DFT results

PBEsol run on CoPt (Pm-3m), on the lattice of CoFe finished: mean nearest-neighbor separation = 2.425 Å, mean distance between the platinum site and the 8 closest atoms = 2.425 Å
PBE run on HfNbZr2S8 (hafnium niobium zirconium sulfide) (C222) (remark: doubtful) finished: density of states within about 0.4 eV of the Fermi energy = 0.326 states/eV per atom
PBEsol run on CdSiN2 (Cm) finished: average volume per atom = 12.1 Å^3/atom
PBE+D3 run on Ga2AlN3 (gallium aluminum nitride) (P6_3mc) finished: calculated E_g (direct) = 2.559 eV [expt.: Ga2AlN3 (alloy, P63mc): band gap 4.09 eV (film, photoluminescence peak)]
LDA run on TiNbSi4 (titanium niobium silicide) (Pmma), -3% biaxial strain parallel to (001) finished: calculated energy gap = 0.00 eV
GFN1-xTB (tight binding) run on WMo3S6Se2 (Pm), uniaxially strained by +1% along [010] (remark: doubtful: it relaxed to a cell whose proportions differ from the given one's by over 8%) finished: effective mass of electrons = 0.88 m_0
PBE+SOC run on Au-Cu-Sn compound Au2CuSn3 (P6_3/mmc) finished: density of states within about 0.4 eV of the Fermi energy = 0.348 states/eV per atom
LDA run on CdMn5S6 (cadmium manganese sulfide) (C2/m) (remark: not the ground state) finished: magnetization M = 1.76 μB/atom
PBE+D4 run on AuLi2AsTe4 (P-42m), -2.4% biaxial strain parallel to (110) finished: calculated energy gap = 0.00 eV
r2SCAN run on Fe-Pt-Au-Ni compound FePtAuNi (Pmmm) (remark: not the ground state) finished: density of states within about 0.2 eV of the Fermi energy = 0.651 states/eV per atom, average electron speed at the Fermi level = 3.152 10⁵ m/s, degree of spin polarisation around E_F = -68.11 %, maximum local spin moment = 3.436 μB
PBEsol run on Ti3Si3N8 (R3) finished: density ρ = 3.653 g cm⁻³, mean nearest-neighbor separation = 1.783 Å, lattice constant a = 9.484 Å, c = 5.950 Å, mean distance between the titanium site and the 4 closest atoms = 1.896 Å
r2SCAN run on Ti-Mo-Co compound TiMoCo6 (P-6m2), -1.2% biaxial strain parallel to (0001) finished: lattice constant a = 4.975 Å, c = 4.084 Å, density ρ = 9.437 g cm⁻³, mean nearest-neighbor separation = 2.416 Å, shortest Mo–neighbor distance in the first coordination shell = 2.488 Å, d_max from Mo to its first coordination shell = 2.524 Å
PET-OMat-S (machine-learned potential) run on ScInAlGaN4 (Imma), -0.8% biaxial strain in the (010) plane finished: elastic strain energy = 1.881 meV per atom, half-trace of the in-plane stress tensor (compression negative) = -3.535 GPa
HSE06 run on ordered In0.75Sc0.25N (Pm), with the lattice vectors of In3AlN4 finished: calculated energy gap = 1.94 eV
r2SCAN run on VAlO3 (vanadium aluminum oxide) (R-3) finished: density of states within about 0.2 eV of the Fermi energy = 0.182 states/eV per atom, degree of spin polarisation around E_F = 100 %, maximum local spin moment = 1.843 μB
SevenNet-l3i5 (machine-learned potential) run on Pd-Co-Pt-Ni compound PdCoPt3Ni3 (P-4m2) finished: Hill-averaged shear modulus G_H = 78.70 GPa, polycrystalline Young's modulus (Hill) = 213.4 GPa, second-order elastic constant C11 = 319.2 GPa, second-order elastic constant C12 = 216.0 GPa, second-order elastic constant C13 = 214.8 GPa, second-order elastic constant C33 = 295.4 GPa
PBEsol run on ZnMn2Se4 (zinc manganese selenide) (Fd-3m), uniaxially strained by +1.5% along [001] finished: magnetization M = 1.09 μB/atom
PBEsol run on Li8CrO6 (lithium chromium oxide) (R-3) finished: magnetization M = 0.13 μB/atom
MACE-MPA-0+D3(BJ) (machine-learned potential) run on BaSrTi2O6 (Cm), -2% biaxial strain in the (001) plane finished: elastic strain energy = 6.049 meV per atom, half-trace of the in-plane stress tensor (compression negative) = -4.585 GPa
PBE run on MoW (Cmmm) finished: density of states within about 0.2 eV of the Fermi energy = 0.539 states/eV per atom, average electron speed at the Fermi level = 7.562 10⁵ m/s
PBEsol run on TaCo (P-6m2) finished: density ρ = 14.14 g cm⁻³, mean nearest-neighbor separation = 2.620 Å, lattice constant a = 2.813 Å, c = 4.111 Å, mean distance between the tantalum site and the 6 closest atoms = 2.620 Å
PBEsol+D3(BJ) run on KTe2O6 (Fd-3m) finished: density of states within about 0.4 eV of the Fermi energy = 0.077 states/eV per atom
PW91 run on SbGaAs2 (P-4m2) finished: density of states within about 0.2 eV of the Fermi energy = 0.468 states/eV per atom, average electron speed at the Fermi level = 4.841 10⁵ m/s
PBEsol run on ordered AlAs0.5Sb0.5 (P3m1) finished: second-order elastic constant C33 = 126.3 GPa, second-order elastic constant C44 = 25.68 GPa
PBE run on Sr2HfZrO6 (strontium hafnium zirconium oxide) (Pmm2) (remark: doubtful: it includes the strain energy of another functional's geometry) finished: formation energy per atom = -3.33 eV atom⁻¹
PBEsol run on Ga4NPAs2 (P-42m) finished: lattice constant a = 5.305 Å, c = 5.332 Å, density ρ = 5.241 g cm⁻³, mean nearest-neighbor separation = 2.184 Å
PBEsol run on RbKS3 (rubidium potassium sulfide) (Cmc2_1), uniaxially strained by +3% along [001] finished: min. optical phonon freq. at Γ (imag. as negative) = 50.63 cm⁻¹, mean electronic dielectric constant ε_∞ = 4.125, directionally averaged long-wavelength refractive index = 2.031
PBEsol run on TiNiSi4 (titanium nickel silicide) (P4/mmm) finished: ab-plane ρ × λ = 17.33 10⁻¹⁶ Ω m², ρ × λ parallel to the c axis = 13.07 10⁻¹⁶ Ω m², Hill-averaged Poisson ratio = 0.229, v_L (polycrystal) = 8.169 km/s, speed of sound (shear waves, polycrystal) = 4.842 km/s, elastic Debye temperature θ_D = 655.7 K
PBE run on La2FeSiO6 (P4/mmm) finished: density of states within about 0.2 eV of the Fermi energy = 0.214 states/eV per atom, degree of spin polarisation around E_F = -50.09 %, maximum local spin moment = 2.297 μB
PW91 run on ZrVSe4 (Pc), +1.6% biaxial strain in the (001) plane finished: density of states within about 0.4 eV of the Fermi energy = 0.376 states/eV per atom, degree of spin polarisation around E_F = 72.70 %, maximum local spin moment = 1.264 μB
PBE+D3(BJ) run on TiMoS3Se (P3m1) finished: lattice constant a = 3.248 Å, c = 12.07 Å, density ρ = 4.802 g cm⁻³, mean nearest-neighbor separation = 2.429 Å, shortest Se–neighbor distance in the first coordination shell = 2.546 Å, d_max from Se to its first coordination shell = 2.546 Å
LDA run on InBSb2 (P3m1) (remark: doubtful: it includes the strain energy of another functional's geometry) finished: formation energy per atom = 0.45 eV atom⁻¹